mBJ gives In3AlAs3Sb in Pm an electron effective mass m* of 0.06 m_0.
DD-r2SCANH predicts that γ-Si3N4 in Fd-3m (+4.5% uniaxial strain along [111]) has a calculated lowest direct bandgap of 4.899 eV. In experiments on unstrained Si3N4 (Fd-3m), the band gap is 4.85 eV (powder, soft X-ray emission and absorption).
DFT (PBEsol) predicts that YAu2Al2 in I4/mmm has a ρλ figure of merit for c-axis transport of 12.68 10⁻¹⁶ Ω m².
DFT (PBEsol) gives Pt2Cl5F3 in Cm a crystallographic density Dx of 5.454 g/cm3, an average nearest-neighbor distance of 2.125 angstrom, an a-axis length of 9.634 angstrom, a cell parameter along the b axis of 7.667 angstrom, a c of 6.966 angstrom and a ∠(a, c) of the conventional cell of 132.4 °.